Calculated properties

## Lu6 O12 W1 (space group #148)
PBEsol results
mean atomic volume: 12.7 Å3/atom

## ordered Hf0.25Ti0.25Zr0.5Te2 (space group #5)
optB88-vdW results
mean atomic volume: 30.6 Å3/atom

## Ti2Ni (space group I4/mcm)
PET-OMat-S (machine-learned potential) results
mean atomic volume: 14.8 Å3/atom
measured: Ti2Ni (Fd-3m): volume 15.11 Å³/atom (diffraction)

## Sc4Si5Ge3 (space group Cm)
HSE06 results
mean atomic volume: 17.2 Å3/atom

## Cu3 Nb1 Ti3 (space group #160)
PBEsol results
mean atomic volume: 14.7 Å3/atom

## Mg1 Pb3 S4 (space group #31)
HSE06 results
mean atomic volume: 25.3 Å3/atom

## Bi1 Cs1 Na2 (space group #59)
PET-MAD-S 1.6 (machine-learned potential) results
mean atomic volume: 40.4 Å3/atom

## anti-B-sesquioxide-type Mg3N2
HSE06 results
mean atomic volume: 11.4 Å3/atom

## ordered Cd0.8Zn0.2Se (space group #82), under biaxial strain of -1.2% in the (001) plane
SevenNet-l3i5+D3(BJ) (machine-learned potential) results
mean atomic volume: 27.2 Å3/atom

## HfZr2S3Se3 (space group R3)
LDA results
mean atomic volume: 22.1 Å3/atom

## Au8 Li3 (space group #12)
SevenNet-0 (machine-learned potential) results
mean atomic volume: 17.0 Å3/atom

## Ce2 In8 Pd1 (space group #123), at 2 gigapascals
PBEsol results
mean atomic volume: 23.1 Å3/atom

## Ag2 Cl6 Li1 Sb1 (space group #146)
PET-MAD-S 1.6 (machine-learned potential) results
mean atomic volume: 24.0 Å3/atom

## Tl2TeS4 (space group C2/m)
LDA results
mean atomic volume: 24.5 Å3/atom

## ordered MnAl0.5Ga0.5 (space group #123)
LDA results
remark: doubtful: it relaxed to a cell whose proportions differ from the given one's by over 8%
mean atomic volume: 12.2 Å3/atom

## Cs2 Se3 Sn1 Te1 Zn1 (space group #8)
PBEsol results
mean atomic volume: 32.6 Å3/atom

## Ge2 Pt2 Y1 (space group #129), at 6 gigapascals
CHGNet 0.3.0 (machine-learned potential) results
mean atomic volume: 17.9 Å3/atom

## Ga2 In1 Te4 (space group #6)
rev-vdW-DF2 results
mean atomic volume: 30.2 Å3/atom

## Ag7 Cu2 (space group #162), at 6 gigapascals
PBEsol results
mean atomic volume: 14.9 Å3/atom

## Ni1 Pt3 S8 (space group #166)
rev-vdW-DF2 results
mean atomic volume: 19.2 Å3/atom

## F6 N1 S2 Sb1 (space group #12), at 2 gigapascals
PET-OMat-S+D3(BJ) (machine-learned potential) results
mean atomic volume: 15.3 Å3/atom

## FeO (space group I4/mmm)
LDA results
remark: not the ground state
mean atomic volume: 9.3 Å3/atom
measured: FeO (R-3m): volume 10.05 Å³/atom (10 K, diffraction)

## Ag1 B2 Cu1 Se4 (space group #82)
LDA results
mean atomic volume: 17.2 Å3/atom

## La1 O8 Ta2 Y1 (space group #82)
r2SCAN results
mean atomic volume: 13.2 Å3/atom